Q: What does PBEsol give for monoclinic K2AcSbTe4 [P2/m]?
A: The bulk modulus B_0 is 26 GPa.

Q: What does r2SCAN-L give for trigonal NbWVO9 [P3m1]?
A: The DOS within ~0.4 eV of E_F is 0.459 states/eV per atom, the near-E_F spin polarization is -49.87 % and the maximum site-projected spin moment is 0.253 Bohr magnetons.

Task: estimate the PBEsol result for tetragonal W2IrPt [P4/mmm].
Answer: arithmetic mean of the Voigt and Reuss shear moduli 197.8 GPa, E_Hill 498.7 GPa, elastic stiffness coefficient c11 506.3 GPa, elastic stiffness coefficient c12 313.2 GPa, elastic stiffness coefficient c13 224.3 GPa and elastic stiffness coefficient c33 589.1 GPa

Task: estimate the WC result for zincblende BP (under uniaxial strain of +2% in the [110] direction).
Answer: strain energy per atom 5.016 meV/atom and longitudinal stress in uniaxial tension (+) or compression (−) 7.250 GPa

Task: estimate the r²SCAN result for orthorhombic SrMgZnAl2 [Imm2].
Answer: formation energy per atom -0.25 eV/atom

Q: What does MS-PBEl give for trigonal WRuN2 [P3m1]?
A: The volume per atom is 11.3 A^3/atom.

Q: What does EAM (force field) give for monoclinic AgAuNi10 [C2/m]?
A: The arithmetic mean of the Voigt and Reuss shear moduli is 56.79 GPa, the E_Hill is 150.4 GPa, the Γ-point frequency of the computational cell's topmost phonon branch is 285.8 cm^-1, the energy relative to the composition-weighted average of AuNi5 and AgNi5 in their Cmmm forms is -1.161 meV/atom, the Hill-averaged Poisson ratio is 0.325 and the aggregate compressional wave velocity V_P is 4.606 km s⁻¹.

Task: estimate the HSE06 result for orthorhombic Al3NbO7 [Cmcm].
Answer: Debye temperature derived from elastic moduli 588.2 K

Task: estimate the PBEsol result for trigonal MgLaCuP2 [P3m1].
Answer: volume per atom 20.0 A^3/atom

Task: estimate the r²SCAN result for orthorhombic In4GaPAs4 [Imm2].
Answer: volume per atom 26.7 A^3/atom

Q: What does PBEsol give for scheelite-type CaMoO4 [I41/a]?
A: The average lattice thermal conductivity at 300 K is 2.750 W m-1 K-1, the lattice thermal conductivity κ_⊥ (normal to c) at 300 K is 2.815 W m-1 K-1, the c-axis component of the lattice thermal conductivity tensor at 300 K is 2.619 W m-1 K-1 and the direction-averaged lattice contribution to the thermal conductivity at 300 K with every element isotopically pure is 2.774 W m-1 K-1.
As measured, CaMoO4 (I41/a) has a thermal conductivity of 4 W/(m K) (scheelite, single crystal), a thermal conductivity of 3.95 W/(m K) (in the basal plane, 295 K, quoted from Flournoy and Brixner 1965) and a thermal conductivity of 3.82 W/(m K) (along c, 295 K, quoted from Flournoy and Brixner 1965).

Task: estimate the optB88-vdW result for orthorhombic SrMg2BiSb [Cmcm] (remark: doubtful).
Answer: electron band mass 0.29 m₀